First-principles data

PBE+D3 run on PbCsI₃ (space group I4/mcm), +1.2% strain applied along the [100] axis finished: average electron effective mass = 0.18 m_e
DFT-PBE run on TaSnS4 (space group Cmmm), at 3 GPa finished: DOS near EF (about ±0.2 eV) = 0.269 states/eV per atom
PET-OMat-S (machine-learned potential) run on WN (space group P-6m2), on the lattice of TaN finished: VRH shear modulus G = 95.50 GPa, isotropic Young's modulus in the Voigt–Reuss–Hill (VRH) scheme = 256.7 GPa, second-order elastic constant C11 = 445.0 GPa, second-order elastic constant C12 = 128.5 GPa, second-order elastic constant C13 = 214.5 GPa, second-order elastic constant C33 = 485.9 GPa [experimental value: unstrained WN (phase not stated): Young's modulus = 390 GPa (single crystal)]
DFT-PBEsol run on Sr2TiRuO6 (space group I4/m), +3% uniaxial strain along [001], other dimensions held finished: DOS near EF (about ±0.2 eV) = 0.274 states/eV per atom, spin polarisation in the vicinity of the Fermi level = -62.76 %, maximum site-projected spin moment = 1.346 Bohr magnetons, E_strain = 9.537 meV per atom, tension-positive uniaxial stress = 8.737 GPa
DFT-PBEsol run on TaTiCSi (space group R3m) finished: DOS near EF (about ±0.2 eV) = 0.566 states/eV per atom, average vF = 4.534 10⁵ m/s
DFT-PBEsol run on SnTiSSe₃, 2D slab finished: DOS near EF (about ±0.2 eV) = 0.193 states/eV per atom
DFT-PBE run on ordered CdS₀.₅Se₀.₅ (space group Pmc2₁), Pmc21 site ordering, fraction of unlike pairs = 67% finished: calculated density = 5.009 g/cm^3, average nearest-neighbor distance ⟨dNN⟩ = 2.597 angstrom
DFT-PBEsol run on RuLiN (space group P6₃mc), +2.4% (0001) biaxial strain, out-of-plane dimension fixed (remark: without LO-TO splitting) finished: top zone-centre optical mode = 604 cm-1
DFT-PBEsol run on WP (space group I4₁md) finished: second-order elastic constant C13 = 187.4 GPa, second-order elastic constant C33 = 348.1 GPa, second-order elastic constant C44 = 115.0 GPa, polycrystalline Poisson's ratio ν (Hill average) = 0.296, polycrystalline longitudinal sound velocity = 5.845 km/s, vt (polycrystal) = 3.146 km/s
DFT-PBE run on Al3Ga2P5 (space group R3m) finished: calculated band gap = 1.5 eV
PET-OMat-S (machine-learned potential) run on rutile-type FeF₂, +2% strain applied along the [100] axis finished: V/N = 13 Å³/atom [experimental value: unstrained FeF2 (P42/mnm): volume = 12.17 Å³/atom (diffraction)]
PET-OMat-S (machine-learned potential) run on ZnSe (space group P63mc), on the lattice of ZnS finished: VRH shear modulus G = 22.61 GPa, isotropic Young's modulus in the Voigt–Reuss–Hill (VRH) scheme = 63.47 GPa, second-order elastic constant C11 = 140.6 GPa, second-order elastic constant C12 = 102.0 GPa, second-order elastic constant C13 = 82.73 GPa, second-order elastic constant C33 = 171.9 GPa [experimental value: unstrained ZnSe (F-43m): shear modulus = 29.1 GPa, Young's modulus = 69 GPa]
DFT (LDA) run on Al₂NP (space group P-6m2), at 2 gigapascals finished: V/N = 15 Å³/atom
DFT (LDA) run on NiSi₂ (space group Fm-3m) finished: lowest q = 0 optical phonon frequency ν_opt (minus sign if imaginary) = 314.2 cm-1
DFT (LDA) run on NiRhRu (space group I4mm) (remark: doubtful: it includes the strain energy of another functional's geometry) finished: ΔEf = 0.1 eV/atom
DFT-PBEsol run on CdSiCS (space group P3m1), -1.5% strain applied along the [0001] axis finished: average transverse strain = 0.349 %